Computed values

formula & method & V/N [Å³ per atom] & measured \\
\hline
wurtzite ZnS & r2SCAN & 19.6 & volume = 19.81 Å³/atom (diffraction) \\